formula & symmetry & case & theory & remark & result & measured \\
\hline
potassium aluminate (KAlO2) & Pna21, #33 & - & HSE & - & E_form -2.64 eV per atom & KAlO2 (Pbca): formation enthalpy -1141 kJ/mol, or -2.956 eV/atom (298 K) \\
ZrGe2N4 & R3m & - & GGA-PBEsol & - & incompressibility 187 GPa & - \\
TlCdKCl6 & P312, #149 & - & DSH & - & calculated direct gap Eg,dir 5.684 eV & - \\
HfPt3B & Pm-3m & - & AM05 & without LO-TO splitting & highest-frequency Γ mode without LO–TO splitting 529 1/cm & - \\
zinc silicon nitride (ZnSiN2) & P3m1, #156 & +0.75% uniaxial strain along [11-20] & GGA-PBEsol & - & mean atomic volume 10.5 Å3/atom & - \\
NbSrNO2 & Ima2, #46 & - & r²SCAN & - & calculated direct gap Eg,dir 0.886 eV & NbSrNO2 (perovskite, I4/mcm): band gap 1.8 eV (powder, UV-vis diffuse reflectance spectroscopy) \\
AlNb & P21/m, #11 & on the lattice of VAl & HSEsol & - & calculated electronic band gap 0.00 eV & - \\
Bi2S2Se & R-3m, #166 & -0.8% uniaxial strain along [1-100] & rev-vdW-DF2 & without LO-TO splitting & highest-frequency Γ mode without LO–TO splitting 249 1/cm & - \\
IrPd3 & I4/mmm & - & r²SCAN & - & E_form 0.15 eV per atom & - \\
GeBiSe3 & P-31m, #162 & - & HSE06+D3(BJ) & - & E_form -0.36 eV per atom & - \\
VHfSi2O7 & C2, #5 & at 3 GPa & LDA+U & - & calculated electronic band gap 1.88 eV & - \\
TiPt2S3Se3 & P3m1 & -4.5% biaxial strain in the (0001) plane & rVV10 & - & mean atomic volume 20.6 Å3/atom & - \\